Computed values

r2SCAN+rVV10 gives tetragonal Mg5Bi2Te2 [#137] a bulk modulus of 37 GPa.
r2SCAN+rVV10 gives KLi11Au6Sn6 [P-3m1] a bulk modulus of 46 GPa.
r2SCAN meta-GGA gives hexagonal B6O3N4 [#189] a bulk modulus of 78 GPa.
r2SCAN+rVV10 predicts that hexagonal LiBC [#194] has a bulk modulus of 160 GPa.
r2SCAN meta-GGA predicts that Dy10TiSi9O34 [Cm] has a bulk modulus of 147 GPa.
r2SCAN meta-GGA gives hexagonal Hf5Si3B [#193] a bulk modulus of 156 GPa.
r2SCAN+rVV10 predicts that trigonal CaP2O6N2H6 [#147] has a bulk modulus of 50 GPa.
r2SCAN meta-GGA predicts that triclinic Co4Ga [#2] has a bulk modulus of 183 GPa.
r2SCAN meta-GGA predicts that tetragonal Na3SbS4 has a bulk modulus of 23 GPa.
r2SCAN+rVV10 predicts that Na2Sr3LaCuZn4Si5 [R3m] has a bulk modulus of 48 GPa.
r2SCAN+U gives Mo7Si15BAsO48 [P1] a bulk modulus of 112 GPa.
r2SCAN+rVV10 predicts that rhombohedral Nd3Cu3Sb4 [#160] has a bulk modulus of 62 GPa.
r2SCAN meta-GGA predicts that orthorhombic ScMoGa6 [#65] has a bulk modulus of 117 GPa.
r2SCAN+rVV10 gives orthorhombic HgTe [#58] a bulk modulus of 31 GPa. Measurements on HgTe (zincblende, F-43m) find a bulk modulus of 42.3 GPa.
r2SCAN meta-GGA gives pyrite PtN2 a bulk modulus of 321 GPa. Experiment gives PtN2 (Pa-3) a bulk modulus of 372 GPa (X-ray equation of state).
r2SCAN meta-GGA predicts that orthorhombic Mo2TcGe3Si3 [#62] has a bulk modulus of 190 GPa.